Calculated properties

Ga$_6$P$_2$AsSb$_3$ (space group P3m1), +2.4% uniaxial deformation along [0001] by PET-MAD-S 1.6 (machine-learned potential) → mean atomic volume 25.2 Å3/atom
BaTiAs$_2$O$_8$ (space group C2/m) by HSE06 hybrid DFT → mean atomic volume 15.0 Å3/atom
CaCo$_2$B$_2$N (space group I4/mmm) by DFT (PBEsol) → mean atomic volume 10.1 Å3/atom
Cd$_5$Sn$_3$Se$_8$ (space group R$\bar{3}$m), +1.5% (0001) biaxial strain by PET-OMat-S (machine-learned potential) → mean atomic volume 25.7 Å3/atom
In$_2$Ga$_4$AsP$_3$Bi$_2$ (space group C2) by HSE06 hybrid DFT → mean atomic volume 26.0 Å3/atom
monteponite (CdO) by optB88-vdW → mean atomic volume 13.5 Å3/atom; vs expt.: volume = 12.94 Å³/atom (diffraction)
AgNiZn$_2$ (space group P4/mmm) by HSE06 hybrid DFT → mean atomic volume 13.9 Å3/atom
AgIrS$_2$ (space group R$\bar{3}$m) by optB88-vdW → mean atomic volume 20.0 Å3/atom
MoAs2 (space group C2/m), started as C2 by PET-OMAD-S (machine-learned potential) → mean atomic volume 16.5 Å3/atom; vs expt.: MoAs2 (C2): volume = 16.77 Å³/atom (diffraction)
BaAgP (space group Cmcm) by MACE-MPA-0 (machine-learned potential) → mean atomic volume 26.3 Å3/atom; vs expt.: BaAgP (P63/mmc): volume = 25.76 Å³/atom (diffraction)
zinc-blende MgSe, -2.25% (110) biaxial strain by r2SCAN meta-GGA → mean atomic volume 25.6 Å3/atom
Zr$_5$Ga (space group P4/mmm) by DFT-LDA → mean atomic volume 20.4 Å3/atom
LuTaO4 (space group I41/a) by DFT (PBEsol) → mean atomic volume 11.7 Å3/atom; vs expt.: LuTaO4 (P2/c): volume = 11.92 Å³/atom (diffraction)
InAl$_3$P$_3$As (space group Pmm2), pressurized to 4.5 GPa by r²SCAN+D4 → mean atomic volume 21.1 Å3/atom
NaNbO3 (space group R3c) by PET-OMAD-S (machine-learned potential) → mean atomic volume 12.0 Å3/atom; vs expt.: volume = 11.93 Å³/atom (84 K, diffraction)
1T-GeI$_2$ by r²SCAN+rVV10 → mean atomic volume 35.5 Å3/atom; vs expt.: GeI2 (P-6m2): volume = 32.94 Å³/atom (diffraction)